Computed values

compound & symmetry & system & functional & cell volume per atom [A^3/atom] & lab value \\
\hline
Mn3Fe5 & #155 & - & DFT-PBEsol & 10.4 & - \\
Sc2RuIn & P4/mmm & at 1.5 GPa & DFT-HSE06 & 19.1 & Sc2RuIn (P4/mmm) at ambient pressure: volume 19.23 Å³/atom (293 K, diffraction) \\
W2IrPt & #65 & - & DFT-PBEsol & 14.9 & - \\
V3O4 & #139 & - & MACE-MPA-0 (machine-learned potential) & 11.0 & - \\
B2S3 & Cmc21 & +0.5% uniaxial strain along [100] & DFT (LDA) & 13.6 & unstrained B2S3 (P21/c): volume 20.04 Å³/atom (diffraction) \\
Zn2Hf2BiSb & Imma & - & DFT-PBEsol & 21.1 & - \\
In6As5Sb & #156 & - & DFT-PBEsol & 29.2 & - \\
Zr3InN & Pm-3m & - & DFT-r2SCAN & 18.3 & - \\